First-principles data

PBEsol predicts that the (110) face of rock-salt cesium fluoride (Fm-3m) (d<sub>slab</sub> = 8.5 Å) has an IP of 5.2 eV. HSE06@PBE gives the (010) surface of GeSiO4 (Cc) (8.9 Å film) an electron affinity (EA) of 5.0 eV. PBEsol predicts that a neutral O monovacancy (next to 1 Al and 3 Ga) in Al1 Ga1 O3 (Cm) (30-atom supercell) has an average outward displacement of the defect's nearest neighbors of -0.056 Å and a maximum host-atom displacement Δr<sub>max</sub> of 0.386 Å. PET-OMat-S (machine-learned potential) predicts that MnNiCl2I2 (Cm) (remark: doubtful: it includes the strain energy of another functional's geometry) has an E<sub>form</sub> of -0.7 eV per atom. r2SCAN gives CdZn5S3O3 (P3m1) a bulk modulus K of 96 GPa. PBE predicts that the (010) face of Hf1 N3 Ti1 Zr1 (Imm2) (d<sub>slab</sub> = 9.0 Å) has a theoretical E<sub>gap</sub> of 0.0 eV. r2SCAN gives Al1 B3 N4 (P6<sub>3</sub>mc) a V/N of 7 Å3/atom. PBEsol predicts that Sc3In2N5 (R-3m) has an E<sub>form</sub> of -1.2 eV per atom. SevenNet-l3i5 (machine-learned potential) predicts that neutral antisite vanadium on the Al sublattice in Al1 Fe2 V1 (Fm-3m) (32-atom supercell, referenced to the pure elements) has a defect formation enthalpy ΔH<sub>f</sub> of 1.1 eV. PBE gives the (110) face of Co3 Ir1 (Cmc2<sub>1</sub>) (d<sub>slab</sub> = 8.7 Å) a magnetic moment per atom of 1.5 μB per atom. r2SCAN gives a Sn substitutional on Si in orthorhombic TiNiSi (1 out of 8) a N(E) within ~0.4 eV of E<sub>F</sub> of 0.503 states/eV per atom. PBE gives a 2D slab of Se4 Ta1 Zr1 an average in-plane Young's modulus of the sheet of 70.49 N/m. r2SCAN+rVV10 predicts that a neutral Sc monovacancy in thortveitite (scandium disilicate) (33-atom supercell) has a net spin magnetic moment per cell of 3 Bohr magnetons and a highest spin moment of any atom of 0.463 Bohr magnetons. PBE+D3 predicts that a Ga substitutional on Zn in zinc chloride (ZnCl<sub>2</sub>) (P4<sub>2</sub>/nmc) (1 out of 8) has a theoretical widest DOS gap near the Fermi level E<sub>F</sub> of 2.454 eV and a theoretical energy gap between occupied and unoccupied states of 0.000 eV. PBEsol gives a Cd substitutional on In in ordered In<sub>0.5</sub>Al<sub>0.5</sub>Sb (R3m) (1 out of 7) (remark: doubtful) a substitution energy E<sub>sub</sub> of 0.4 eV. PBE+D3(BJ) gives Hf1 S1 Se1 (P3m1) a theoretical widest DOS gap near the Fermi level E<sub>F</sub> of 0.601 eV and a theoretical energy gap between occupied and unoccupied states of 0.601 eV. LDA gives ferrous chloride (FeCl<sub>2</sub>) (R-3m) a magnetic moment per atom of 1.3 μB per atom. Experimentally, FeCl2 (R-3m) has a saturation moment per atom of 1.467 μB (single crystal, in a saturating field, 4.2 K, saturation magnetisation above the metamagnetic transition). PBE predicts that Ni2B (I4/mcm) has a unit-cell parameter a of 4.974 Å, a c lattice constant of 4.267 Å, a density ρ of 8.067 g/cm^3, an avg. NN distance r<sub>NN</sub> of 2.133 Å and a minimum interatomic distance of 2.133 Å. Experimentally, it has a = 4.99, c = 4.245 Å (CuAl2 type (C16), X-ray diffraction) and a density of 7.9 g/cm³ (CuAl2 type). SevenNet-0 (machine-learned potential) predicts that ordered SrHf<sub>0.75</sub>Zr<sub>0.25</sub>O<sub>3</sub> (P4/m) has a highest Γ-point phonon frequency of the simulation cell of 790.1 cm-1 and an excess enthalpy over a mechanical mixture of I4/mcm SrHfO<sub>3</sub> and I4/mcm SrZrO<sub>3</sub> of -0.127 meV per atom. PBE predicts that the (100) face of As2 Na2 Pd1 (Cmcm) (d<sub>slab</sub> = 9.0 Å) has an avg. NN distance r<sub>NN</sub> of 2.692 Å, an extent of the slab's atomic coordinates along the surface normal of 8.498 Å and a minimum interatomic distance of 2.466 Å. HSE06+D3(BJ) gives a N substitutional on O (site 2 of 8) in ordered Hf<sub>0.25</sub>Ti<sub>0.75</sub>O<sub>2</sub> (Cm) (with 4.17% nitrogen) a theoretical energy gap between occupied and unoccupied states of 2.220 eV, a net spin magnetic moment per cell of 1 Bohr magnetons and a highest spin moment of any atom of 0.569 Bohr magnetons. r2SCAN gives the (11-20) face of ordered AlAs<sub>0.5</sub>Sb<sub>0.5</sub> (R3m) (d<sub>slab</sub> = 6.3 Å) an avg. NN distance r<sub>NN</sub> of 2.497 Å, an extent of the slab's atomic coordinates along the surface normal of 4.906 Å and a minimum interatomic distance of 2.418 Å. rev-vdW-DF2 predicts that a 2D slab of Nb1 Se4 W1 (C2/m) (2 ML) has a N(E) within ~0.2 eV of E<sub>F</sub> of 0.561 states/eV per atom. LDA gives the (100) face of Ga3 La1 Pd1 (I-4m2) (d<sub>slab</sub> = 4.2 Å) a surface energy γ of 1.3 J/m². r2SCAN gives the (11-20) face of CuPt-ordered In<sub>0.5</sub>Ga<sub>0.5</sub>As (d<sub>slab</sub> = 10.6 Å) an IP of 5.1 eV. PBEsol gives the (100) face of ordered PbS<sub>0.5</sub>Se<sub>0.5</sub> (Pmn2<sub>1</sub>) (d<sub>slab</sub> = 4.3 Å) an IP of 4.8 eV. mBJ predicts that an In substitutional on Pb in orthorhombic lead chloride (1 out of 8) (remark: doubtful) has a theoretical widest DOS gap near the Fermi level E<sub>F</sub> of 1.960 eV. When undoped PbCl2 (orthorhombic, Pnma) is measured, the band gap is 4.88 eV (298 K). PBEsol gives ordered In<sub>0.5</sub>Ga<sub>1.5</sub>O<sub>3</sub> (R3) a unit-cell parameter a of 5.129 Å and a c lattice constant of 13.68 Å. LDA predicts that P substituting for S (site 2 of 5) in MgCd2Zn2S5 (R3m) (1 in 20) (remark: doubtful: it includes the strain energy of another functional's geometry) has a substitution energy E<sub>sub</sub> of 3.4 eV. PBE gives the (001) surface of Cu (Fm-3m) (8.9 Å film) a N(E) within ~0.2 eV of E<sub>F</sub> of 0.283 states/eV per atom. SevenNet-l3i5 (machine-learned potential) predicts that Co2Ni2Cu3Pd (Pmm2) has a G<sub>H</sub> of 64.47 GPa, a Hill-averaged Young's modulus of 174.4 GPa, a highest Γ-point phonon frequency of the simulation cell of 273.8 cm-1, a Hill-averaged Poisson ratio of 0.352, a polycrystalline longitudinal sound velocity of 5.494 km/s and a shear sound speed (polycrystalline) of 2.624 km/s. PBEsol gives LiFeN (P63mc) an E<sub>form</sub> of -0.4 eV per atom.